First-principles data

r²SCAN+U predicts that Ca3O13Sr2V3 (P1) has a shear modulus of 38 GPa and a Young's modulus (Y) of 99 GPa.
r²SCAN+rVV10 gives KNbSe2 (Cm) a formation enthalpy of -1.17 eV/atom.
DFT (r2SCAN) predicts that PTh (Fm-3m) has a theoretical density of 8.65 g/cm^3, a decomposition energy (negative if stable) of -310 meV/atom, an E_coh of 6.40 eV/atom and a DOS(EF) of 0.60 per eV per atom. Measurements on it find a density of 8.81 g/cm³ (NaCl type, 298 K, P-deficient) and a cohesive energy of 1270 kJ/mol (heats of formation).
DFT (r2SCAN) predicts that the (0001) surface of Ni5Ge2Bi (P63/mmc) (remark: on the Ni side of (0001), next to Ni) has a DFT-r2SCAN reaction barrier for H2 dissociation starting from the free molecule and clean surface of 0.58 eV, a r2SCAN activation energy for dissociation of adsorbed H2 of 1.22 eV, a r2SCAN TS energy for H2 dissociation relative to the gas-phase molecule and clean surface of 0.58 eV and a r2SCAN energy of H2 fragments coadsorbed on neighboring sites of -0.07 eV.
DFT (r2SCAN) gives Fe2Ni13Te (P4/mmm) a theoretical density of 9.21 g/cm^3, a decomposition energy (negative if stable) of 81 meV/atom, an E_coh of 4.52 eV/atom and a DOS(EF) of 0.99 per eV per atom.
a learned potential, on slabs that it relaxed and DFT didn't gives CsCuS3Sn (P-4m2) a mean surface energy γ of the equilibrium morphology (slabs relaxed by ML force field, not by DFT) of 0.26 J/m^2, a Wulff area fraction of the main facet family from slabs relaxed with a machine-learning potential but not with DFT of 59 %, a flatness of the Wulff polyhedron based on surface slabs relaxed only with a machine-learned force field of 3.25, a Wulff shape elongation (MLIP-relaxed slabs, no DFT relaxation) of 1 and an equilibrium morphology sphericity (slabs optimised by ML potential, not by DFT) of 0.74.
DFT (r2SCAN) predicts that MnSi2 (Fddd) has a highest magnetic moment on any atom of 1.55 μ_B, a magnetisation μ0M of 0.00 T, a spin polarization ratio at the Fermi energy (absolute value) of 0.00 % and a magnetic energy difference ΔE = E_other − EFM (lowest-energy other order) of -12.3 meV per magnetic atom.
hybrid DFT (HSE06) gives Cd2MgTe4Zn (I-4) a calculated smallest direct band-gap energy Eg,dir of 2.14 eV and a calculated band gap in the presence of spin-orbit coupling of 1.85 eV.
DFT (r2SCAN) predicts that Fe2ScSi4Tb (P2_1/m) (remark: 4f moments left out) has a magnetic moment per atom of 0.00 μ_B/atom.
DFT (r2SCAN) gives O6ReY2 (P4_2/mnm) a bulk modulus B0 of 169 GPa.
r²SCAN+D4 predicts that B10C10Li14Pt5(0001) surface (P3m1) has a surface energy per unit area of 0.40 J/m^2.
hybrid DFT (HSE06) gives Hf2N2Te (Immm) an average volume per atom of 19.1 Å³ per atom.
r²SCAN+U predicts that O3W2 (R-3c) has a theoretical density of 11.84 g/cm^3.
hybrid DFT (HSE06) gives Ac2O7Pb2 (P2_1) a calculated E_gap of 1.67 eV.
DFT (r2SCAN) predicts that BNaO5Te (C2/c) has a formation enthalpy of -1.69 eV/atom.
RPBE gives the (110) surface of Fe3Si (Fm-3m) an adsorption energy of atomic carbon at the GGA-RPBE level of 1.33 eV, an adsorption energy of atomic oxygen at the GGA-RPBE level of -0.62 eV and a DFT-RPBE ΔΔE_ads(C − O) of 1.95 eV.
r²SCAN+D4 predicts that KLa7Pt2Rh2Te6 (P-3m1) has a magnetic moment per atom of 0.00 μ_B/atom.
DFT (r2SCAN) predicts that AsCuMgO4(101) surface (Cmcm) has a vacuum work function of 4.95 eV.
DFT (r2SCAN) predicts that Hg2O7Ta2 pyrochlore(210) surface (remark: perhaps lowered by a distortion) has a surface energy per unit area of 1.31 J/m^2.
r²SCAN+U predicts that the (201) surface of Ba4Mn3Th(PO4)8 (C2/m) (remark: may be polar) has a surface energy per unit area of 0.66 J/m^2.
DFT (r2SCAN) predicts that Pd4Pt4Sn (I4/mmm) has an average volume per atom of 15.5 Å³ per atom.
r²SCAN+U predicts that Fe2MgO3 (Cmcm) has a theoretical density of 4.40 g/cm^3 and a decomposition energy (negative if stable) of 65 meV/atom.
DFT (r2SCAN) gives Au15Cu2In2Nb(32-1) surface (C2/m) (remark: on (32−1), with the saddle 0.27 eV below the gas) a DFT-r2SCAN reaction barrier for H2 dissociation starting from the free molecule and clean surface of 0 eV.
hybrid DFT (HSE06) predicts that YZnAsO (P4/nmm) has a calculated smallest direct band-gap energy Eg,dir of 1.81 eV, a calculated band gap in the presence of spin-orbit coupling of 1.71 eV, a theoretical density of 5.89 g/cm^3 and a decomposition energy (negative if stable) of -16 meV/atom. When it is measured, the band gap is 1.9 eV (optical).
r²SCAN+rVV10 predicts that Hg5Cd5Te2Se2S6 (I-4) has a formation enthalpy of -0.46 eV/atom.
DFT (r2SCAN) predicts that Cr2La3O12Ru2Sr(100) surface (P1) has a surface energy per unit area of 1.48 J/m^2.
DFT (r2SCAN) gives C9U4Zr5 (I4/mmm) a theoretical density of 9.91 g/cm^3, a decomposition energy (negative if stable) of 18 meV/atom, an E_coh of 7.27 eV/atom and a DOS(EF) of 0.51 per eV per atom.
a learned potential (on structures that it relaxed and DFT didn't) predicts that pyrochlore Dy2O7Pt2 (ion: Cu, by: interstitial, directions: 1) has a ML-potential diffusion barrier for interstitial copper along the most favourable path of 2.22 eV.
hybrid DFT (HSE06) gives F2Lu6Mg3N2O2Se6 (P-1) a calculated smallest direct band-gap energy Eg,dir of 3.28 eV.
hybrid DFT (HSE06) predicts that KC3ON4H (P2_1/c) has a calculated E_gap of 3.45 eV.
r²SCAN+U gives Mo2O6Sc (P2_1) a magnetic moment per atom of 0.00 μ_B/atom.
r²SCAN+rVV10 gives S6Si2Sn (Fdd2) a bulk modulus B0 of 22 GPa.